{"compound": "Lu₂Ba₃Se₆", "space_group": "I4/mmm, no. 139", "method": "MS0", "calculated bandgap [eV]": 1.66}
{"compound": "GaAg₂Ca₃", "space_group": "P4/mmm, no. 123", "system": "-2% biaxial strain in the (100) plane", "method": "PET-MAD-S 1.6 (machine-learned potential)", "cell volume per atom [Å³/atom]": 24.2}
{"compound": "TlZnAgPd", "space_group": "F4̄3m, no. 216", "method": "GGA-PBEsol", "remark": "without LO-TO splitting", "highest-frequency Γ mode without LO–TO splitting [cm-1]": 134}
{"compound": "C₈H₁₂N₄", "space_group": "P1̄, no. 2", "system": "+1.2% uniaxial strain along [001]", "method": "r2SCAN+D3(BJ)", "me* [m0]": 3.85}
{"compound": "Ga₇P₂As₃Sb₂", "space_group": "Cm, no. 8", "system": "at 1 GPa", "method": "WC", "cell volume per atom [Å³/atom]": 23.4}
{"compound": "NiIrPt₂Si₄", "space_group": "Pm, no. 6", "method": "MACE-MPA-0 (machine-learned potential)", "E_f [eV per atom]": -0.66}
{"compound": "TlY₂CsTe₄", "space_group": "P6̄m2, no. 187", "system": "+2.4% biaxial strain in the (0001) plane, other dimensions held", "method": "HSE", "average nearest-neighbor distance [angstrom]": 3.279, "shortest bond length from Tl to its first coordination sphere [angstrom]": 3.570, "maximum distance from Tl to its first-shell neighbors [angstrom]": 3.570}
{"compound": "PNi2GaO6", "space_group": "R3", "method": "HSE", "calculated minimum direct band gap [eV]": 4.037, "hole conductivity effective mass (directional harmonic mean) [m0]": 2.559, "maximum local spin moment [Bohr magnetons]": 1.722}
{"compound": "AlNi₃Mn₂S₈", "space_group": "R3̄m, no. 166", "method": "r²SCAN", "calculated bandgap [eV]": 0.00}
{"compound": "Al₃Ti₂W", "space_group": "Amm2, no. 38", "method": "PET-OMat-S (machine-learned potential)", "bulk modulus K [GPa]": 134}
{"compound": "α-B", "system": "+2.4% biaxial strain in the (11-20) plane", "experiment": "unstrained B (β-rhombohedral, R-3m): band gap = 1.56 eV", "method": "PBE0", "calculated bandgap [eV]": 2.62}
{"compound": "VRh", "space_group": "P4/mmm", "system": "at 6 GPa", "experiment": "VRh (P4/mmm) at ambient pressure: volume = 13.58 Å³/atom (diffraction)", "method": "SCAN", "cell volume per atom [Å³/atom]": 13.0}
{"compound": "ZrTiO₄", "space_group": "C2/m, no. 12", "system": "+1.5% uniaxial strain along [001]", "method": "r²SCAN", "maximum distance from Ti to its first-shell neighbors [angstrom]": 2.189, "mean transverse normal strain [%]": -0.496}
{"compound": "Ga4As3Bi", "space_group": "P-43m", "system": "+1.5% shear strain between [001] and [110]", "method": "r²SCAN", "remark": "doubtful: the k-mesh, or the interpolation on it, may be too coarse", "E_strain [meV atom⁻¹]": 0.615, "tangential stress [GPa]": 0.630}
{"compound": "CdLaCsCl₆", "space_group": "P312, no. 149", "method": "MACE-MPA-0 (machine-learned potential)", "cell volume per atom [Å³/atom]": 39.4}
{"compound": "NiMoNb₂", "space_group": "P4/mmm, no. 123", "method": "SCAN+rVV10", "remark": "doubtful", "average electron speed at the Fermi level [10⁵ m/s]": 3.379}
{"compound": "InPO4", "space_group": "P6222", "experiment": "InPO4 (orthorhombic, Cmcm): band gap = 4.5 eV", "method": "GW (G0W0 from HSE06)", "calculated bandgap [eV]": 6.79}
{"compound": "C₁₄H₁₂O₈S₄", "space_group": "P1̄, no. 2", "system": "at 3 GPa", "method": "DFT-LDA", "remark": "doubtful", "me* [m0]": 3.70}
{"compound": "TaZrSc₂N₄", "space_group": "P2/m, no. 10", "system": "+1.5% uniaxial strain along [001]", "method": "TASK", "mean density of states in a window of roughly ±0.2 eV centred on EF [states/eV per atom]": 0.256}
{"compound": "Co₄CaSrC₄", "space_group": "I422, no. 97", "system": "on the lattice of SrCaCo4N4", "method": "GGA-PBEsol", "calculated bandgap [eV]": 0.00}
{"compound": "NiCo₃Fe₃", "space_group": "I4mm, no. 107", "system": "+2.4% biaxial strain in the (110) plane", "method": "HSE", "mean density of states in a window of roughly ±0.2 eV centred on EF [states/eV per atom]": 0.432, "spin polarization near the Fermi level [%]": -56.22, "maximum local spin moment [Bohr magnetons]": 3.136}
{"compound": "CO₂", "space_group": "R3̄m, no. 166", "system": "at 0.5 GPa", "experiment": "CO2 (solid, Pa-3) at ambient pressure: refractive index = 1.41 (at 589 nm)", "method": "HSE06+D3", "strong optical absorption onset E_onset at 10 μm⁻¹ [eV]": 9.973, "reflectivity at 589 nm [%]": 3.515, "refractive index at 589 nm": 1.462, "extinction coefficient κ (λ = 589 nm)": 0.000, "refractive index at 193 nm": 1.581, "extinction coefficient κ (λ = 193 nm)": 0.000}
{"compound": "Cu₃AsSe₄", "space_group": "Fmm2, no. 42", "method": "r²SCAN", "cell volume per atom [Å³/atom]": 21.4}
{"compound": "UNa₂Br₆", "space_group": "Fm3̄m, no. 225", "method": "HSE", "total magnetic moment per atom [Bohr magnetons per atom]": 0.22}
{"compound": "C₁₀H₁₀Cl₄N₂Pt", "space_group": "C2/m, no. 12", "system": "at 3 GPa", "method": "HSE06+D3(BJ)", "calculated minimum direct band gap [eV]": 2.170}
{"compound": "Cu₂LaSi", "space_group": "Cmcm, no. 63", "method": "PET-OMAD-S (machine-learned potential)", "bulk modulus K [GPa]": 88}
{"compound": "CsTlIn2Cl4", "space_group": "P2/m", "method": "GGA-PBEsol", "remark": "doubtful", "hole conductivity effective mass (directional harmonic mean) [m0]": 1.206}
{"compound": "Hf3NbCN2", "space_group": "Imm2", "method": "PET-OMAD-S (machine-learned potential)", "lowest zone-center optical phonon frequency (negative if imaginary) [cm-1]": 132.0}
{"compound": "ZrW3Si2", "space_group": "Fmm2", "method": "MACE-MPA-0 (machine-learned potential)", "remark": "without LO-TO splitting", "highest-frequency Γ mode without LO–TO splitting [cm-1]": 291}
{"compound": "TiNi", "space_group": "P4/nmm", "experiment": "TiNi (P21/m): volume = 13.73 Å³/atom (diffraction)", "method": "r²SCAN", "cell volume per atom [Å³/atom]": 13.4}
{"compound": "Ti5FeZn4", "space_group": "P4/mmm", "method": "r²SCAN", "remark": "doubtful; without LO-TO splitting", "highest-frequency Γ mode without LO–TO splitting [cm-1]": 291}
{"compound": "Sr2Cu2O5", "space_group": "Pbam", "system": "-2% uniaxial strain along [001]", "method": "AM05", "calculated bandgap [eV]": 0.00}